Calculated properties

At the DFT (PBEsol) level, CoAuBi<sub>3</sub> intermetallic (space group P2<sub>1</sub>/m, no. 11) ((001) in-plane biaxial strain of +2%) shows a volume of 24.3 Å³ per atom.
At the OFR2 level, WC-type MoP (under uniaxial strain of +1.6% in the [1-100] direction) shows a volume of 14.4 Å³ per atom. Measurements on unstrained MoP (P-6m2) find a volume of 14.35 Å³/atom (diffraction).
According to DFT (PBEsol), gallium aluminum nitride (GaAl<sub>3</sub>N<sub>4</sub>) (space group Amm2, no. 38) ((001) in-plane biaxial strain of -1.5%) has a volume of 10.5 Å³ per atom.
According to HSE06 hybrid DFT, TiMo<sub>2</sub>Ru intermetallic (space group F-43m, no. 216) (at 9 gigapascals) has a volume of 14.4 Å³ per atom.
According to r2SCAN+rVV10, Ni<sub>4</sub>SeO<sub>3</sub> (space group I-42m, no. 121) has a volume of 11.5 Å³ per atom.
At the PET-MAD-S 1.6 (machine-learned potential) level, Sn<sub>5</sub>C<sub>4</sub>Ge (space group I-4, no. 82) shows a volume of 18.1 Å³ per atom.
According to LDA+U, strontium molybdenum sulfide (SrMoS<sub>4</sub>) (space group I4<sub>1</sub>/a, no. 88) has a volume of 24.1 Å³ per atom.
According to MEAM (force field), PdCo8 (space group I4/mmm) (+1% biaxial strain in the (001) plane) has a volume of 11.7 Å³ per atom.
According to r2SCAN+rVV10, nickel indium phosphide (Ni<sub>5</sub>InP) (space group P4/mmm, no. 123) has a volume of 12.0 Å³ per atom.
According to SOGGA, PtPd<sub>2</sub>Cd intermetallic (space group Cmmm, no. 65) has a volume of 15.4 Å³ per atom.
According to DFT (PBEsol), lanthanum gallium silicide (La<sub>2</sub>GaSi) (space group Pmc2<sub>1</sub>, no. 26) has a volume of 25.7 Å³ per atom.
According to r2SCAN meta-GGA, calcium magnesium thallium bromide (CaMgTl<sub>2</sub>Br<sub>6</sub>) (space group R-3, no. 148) has a volume of 32.0 Å³ per atom.
At the PET-MAD-S 1.6 (machine-learned potential) level, Na2AsPS4 (space group P1) shows a volume of 23.5 Å³ per atom.
According to HISS, Co2PtNiAl2 (space group P-4m2) (remark: doubtful) has a volume of 15.2 Å³ per atom.
At the PET-OMAD-S (machine-learned potential) level, RuRh intermetallic (space group P-6m2, no. 187) shows a volume of 13.4 Å³ per atom.
At the DFT (PBEsol) level, hcp Au shows a volume of 17.0 Å³ per atom. As measured, it has a volume of 17.77 Å³/atom (diffraction).